We ran DFT-PBEsol on hexagonal BaAlSi [P-6m2] (biaxially strained by -1% in the (0001) plane) and found that its cell volume per atom is 27 Å^3/atom.
We ran SevenNet-l3i5 (machine-learned potential) on ZrTaC2 [Pmm2] (-1.5% biaxial strain in the (001) plane) and found that its cell volume per atom is 12 Å^3/atom.
We ran DFT-PBE on orthorhombic LaCr2P2 [Pmmn] and found that its cell volume per atom is 18 Å^3/atom.
When orthorhombic ordered In0.5Ga0.5N [Ima2] is calculated with PET-MAD-S 1.6 (machine-learned potential), the cell volume per atom is 13 Å^3/atom.
When orthorhombic W3C [Pnma] is calculated with MACE-MPA-0 (machine-learned potential), the cell volume per atom is 13 Å^3/atom.
When orthorhombic ordered Au2Sb0.25As0.75 [Amm2] is calculated with DFT-PBE, the cell volume per atom is 20 Å^3/atom.
Experiment gives BaMnF4 (Cmc21) a volume of 15.93 Å³/atom (255 K, diffraction). We ran DFT-PBE on orthorhombic BaMnF4 [Cmc2_1] and found that its cell volume per atom is 17 Å^3/atom.
When PdNiSi [Amm2] is calculated with PET-OMat-S (machine-learned potential), the cell volume per atom is 13 Å^3/atom.
We ran PET-MAD-S 1.6 (machine-learned potential) on HfMgZn4 [Pmma] (+0.75% biaxial strain in the (001) plane) and found that its cell volume per atom is 16 Å^3/atom.
We ran CHGNet 0.3.0+D3(BJ) (machine-learned potential) on rhombohedral Ga4Al3PAs6 [R3m] (at 1.5 GPa) and found that its cell volume per atom is 22 Å^3/atom.
When tetragonal Nb4CoSi [P4/mcc] is calculated with DFT-PBE, the cell volume per atom is 16 Å^3/atom.
When monoclinic Ta2Nb4AsP5 [Cm] is calculated with DFT (r2SCAN), the cell volume per atom is 16 Å^3/atom.
When monoclinic ordered Mg0.5Hg0.25Zn0.25S [Cm] is calculated with DFT-PBEsol, the cell volume per atom is 22 Å^3/atom.
When WS2 (P63/mmc) is measured, the volume is 17.68 Å³/atom (diffraction). We ran rVV10 on 2H-WS2 [P6_3/mmc] and found that its cell volume per atom is 19 Å^3/atom.
We ran PET-MAD-S 1.6 (machine-learned potential) on monoclinic Pt3PdGeSi3 [Pm] and found that its cell volume per atom is 15 Å^3/atom.
As measured, Sn (I4/mmm) has a volume of 29.51 Å³/atom (diffraction). When bct Sn [I4/mmm] is calculated with PBE+D3(BJ), the cell volume per atom is 26 Å^3/atom.